DFT results

Crystal & Symmetry & System & Functional & Remark & Calculated E_g [eV] & measured \\
\hline
Ti6CrSb2 & Amm2 & - & TM & - & 0.00 & - \\
KTlMnSnI6 & #146 & - & TASK & - & 2.20 & - \\
Mg2GeS4 & #227 & - & PBEsol & - & 0.21 & - \\
AlGa2N2P & #156 & - & M06-SX & - & 0.00 & - \\
Ba2Ca2SbBiSe & #107 & - & HSE06 & - & 1.00 & - \\
Hf4InC2Sb & P-6m2 & - & rMS-RPBEl & - & 0.00 & - \\
Mg3Sn3Se2Te4 & C2/m & +3% uniaxial strain along [001] & B3LYP & - & 0.82 & - \\
NbMo2CrN4 & #156 & ordered P3m1 structure with 9% unlike-atom pairs & PBEsol+DMFT & - & 0.00 & - \\
Rb2TaSBr5 & #107 & - & HSE06 & - & 2.86 & - \\
stannite Cu2HgSiTe4 & - & 1 GPa & PBEsol & doubtful: the gap is so narrow that the bands may be crossed or inverted & 0.07 & - \\
Pt2Ge2SSe3 & #139 & 4 GPa & HSE06 & - & 0.00 & - \\
Ba5V5O14 & #164 & 8 GPa & r2SCAN & - & 0.00 & - \\
SrPbSn2O6 & #121 & - & PBEsol & - & 1.53 & - \\
Pb3MoO6 & C2/m & -3% biaxial strain in the (001) plane & HSE06 & - & 2.07 & - \\
CuInSeS & #9 & ordered P1 structure with 67% unlike-atom pairs & HISS & - & 1.47 & CuInSeS (alloy, I-42d): band gap = 1.2 eV \\
bronze-phase TiO2 & - & +1% [100] uniaxial strain, lateral dimensions fixed & TPSS & - & 2.85 & TiO2 (TiO2 (B), C2/m): band gap = 3.0 eV (n-type) \\